Simulation summary

| Compound | Symmetry | Case | Method | Remark | Resistivity ρ at 300 K [uOhm cm] | measured |
|---|---|---|---|---|---|---|
| LaPdIn3 | I4mm | - | DFT (r2SCAN) | - | 28.3 | - |
| hexagonal Ti$_4$InGeN$_2$ | P$\bar{6}$m2 | - | DFT (r2SCAN) | - | 33.6 | - |
| Ir3Ge | I4/mcm | - | DFT (r2SCAN) | - | 87.2 | - |
| cubic NiSiGe | F$\bar{4}$3m | - | DFT (r2SCAN) | - | 10.9 | - |
| hexagonal Cu$_6$ZnAl | P$\bar{6}$m2 | - | DFT-PBEsol | - | 3.9 | - |
| rhombohedral CaScSe$_2$ | R$\bar{3}$m | - | DFT-PBEsol | - | 28.2 | - |
| hexagonal Mg$_2$IrAl$_3$ | P6$_3$/mmc | - | DFT (r2SCAN) | - | 25.3 | - |
| MgHfNi4 | F-43m | - | DFT (r2SCAN) | - | 23.5 | - |
| orthorhombic Ir$_3$Zn | Cmmm | - | DFT-PBEsol | - | 14.4 | - |
| tetragonal Sc$_2$RuSn | P4/mmm | - | DFT-PBEsol | - | 22.1 | - |
| monoclinic VB$_3$ | C2/m | - | DFT-PBEsol | - | 13.6 | - |
| SrPtZn2Ga | Imm2 | - | DFT-PBEsol | - | 23.2 | - |
| α-Zr | - | - | DFT (r2SCAN) | - | 42.0 | resistivity 40 μΩ cm (α hcp) |
| hexagonal VS | P$\bar{6}$m2 | using the TiS cell parameters | DFT (r2SCAN) | - | 29.2 | - |
| NbW2Mo3 | Amm2 | - | DFT (r2SCAN) | - | 5.0 | - |
| tetragonal TiNbGe | P4/nmm | - | DFT-PBEsol | - | 19.6 | - |
| hexagonal Zr$_3$AgAl$_3$Si$_2$ | P$\bar{6}$2m | - | DFT-PBEsol | doubtful | 251.2 | - |
| orthorhombic GaAlNAs | P222$_1$ | - | DFT (r2SCAN) | doubtful | 80.2 | - |
| tetragonal Ti$_3$Al | I4/mmm | - | DFT (r2SCAN) | - | 47.2 | Ti3Al (P63/mmc): resistivity 118 μΩ cm (295 K) |
| orthorhombic NbRuIrCu | Pmmm | - | DFT (r2SCAN) | - | 25.9 | - |
| BaIr2Sb2 | I4/mmm | - | DFT-PBEsol | - | 54.1 | - |
| tetragonal TiPt$_2$Cu | I4/mmm | - | DFT (r2SCAN) | - | 9.9 | - |
| tetragonal W$_3$NbSi$_8$ | P4/mmm | - | DFT (r2SCAN) | - | 20.5 | - |
| tetragonal V$_3$Si | P4/mmm | - | DFT-PBEsol | - | 40.2 | V3Si (Pm-3n): resistivity 70 μΩ cm (295 K, approximate value) |